Computed values

Q: What does HSE06 give for Hf2CoNiGe4 in Pm?
A: The volume is 15.3 Å³/atom.

Q: What does HSE06 give for Al2 As4 Sr3 in C2/c, No. 15?
A: The volume is 27.0 Å³/atom.

Task: estimate the r²SCAN result for K1 Li2 Sb1 in Pmmn, No. 59.
Answer: volume 27.5 Å³/atom

Task: estimate the PET-OMat-S (machine-learned potential) result for Ni13 V2 in P$\bar{1}$, No. 2.
Answer: volume 11.0 Å³/atom

Task: estimate the SevenNet-0 (machine-learned potential) result for LuY2FeCo8 in R3m.
Answer: volume 14.4 Å³/atom

Task: estimate the PBEsol result for In1 Lu3 O4 S2 in P1, No. 1.
Answer: volume 16.7 Å³/atom

Task: estimate the SevenNet-0 (machine-learned potential) result for C1 Mo2 N2 Ta1 in P$\bar{6}$m2, No. 187.
Answer: volume 10.6 Å³/atom

Task: estimate the PET-OMat-S (machine-learned potential) result for Al2 Cu4 In2 La3 in Fmm2, No. 42.
Answer: volume 22.0 Å³/atom

Task: estimate the HSE06 result for Ag1 K2 S4 V1 in Fddd, No. 70.
Answer: volume 27.0 Å³/atom
When it is measured, the volume is 26.18 Å³/atom (diffraction).

Task: estimate the PET-MAD-S 1.6 (machine-learned potential) result for Hf1 Sb1 Ti2 in P2$_1$/m, No. 11.
Answer: volume 19.5 Å³/atom

Task: estimate the PBEsol result for Cu1 Nb2 Zn3 in P6$_3$/mmc, No. 194.
Answer: volume 14.2 Å³/atom

Task: estimate the r²SCAN result for As2 La3 S1 in Immm, No. 71.
Answer: volume 28.4 Å³/atom